1. nickel tungsten selenide (NiWSe<sub>4</sub>) in P2/c, monoclinic: r2SCAN ΔH<sub>f</sub> -0.2 eV/atom
2. Hg<sub>4</sub>MgS<sub>3</sub>Te<sub>2</sub> in R3m, rhombohedral: PET-OMat-S (machine-learned potential) (remark: without LO-TO splitting) maximum zone-center phonon frequency (no LO-TO splitting) 265 cm^-1
3. C<sub>2</sub>N<sub>4</sub>O<sub>4</sub>S<sub>3</sub> in C2/c, monoclinic, -1% (001) biaxial strain: LDA m<sub>e</sub>* 3.10 m_e
4. intermetallic Pd<sub>3</sub>Ga in P6<sub>3</sub>/mmc, hexagonal: HSE06 V/N 15 Å3/atom
5. SrSnS3 in Pm-3m: TM ΔH<sub>f</sub> -1.0 eV/atom
6. cesium yttrium sulfide (CsY<sub>5</sub>S<sub>8</sub>) in C2/m, monoclinic: MACE-MPA-0 (machine-learned potential) ΔH<sub>f</sub> -2.0 eV/atom
7. magnesium zinc telluride (MgZn<sub>2</sub>Te<sub>3</sub>) in Imm2, orthorhombic: PBEsol V/N 30 Å3/atom
8. hafnium aluminum germanide (HfAlGe) in Cmcm, orthorhombic: LDA computed bandgap energy 0.0 eV
9. La4Pb3 in R-3: HISS (remark: doubtful) V/N 36 Å3/atom; vs expt.: La4Pb3 (I-43d): volume 33.81 Å³/atom (diffraction)
10. C<sub>12</sub>H<sub>8</sub>N<sub>2</sub>O<sub>4</sub> in P-1, triclinic: HSEsol computed minimum direct band gap 3.567 eV
11. Ag2Al in Cmmm, +0.5% uniaxial strain along [010]: PBEsol V/N 16 Å3/atom
12. NiFe3O6 in Cmmm, -4.5% uniaxial strain along [001]: PBEsol net magnetic moment μ 0.3 μB/atom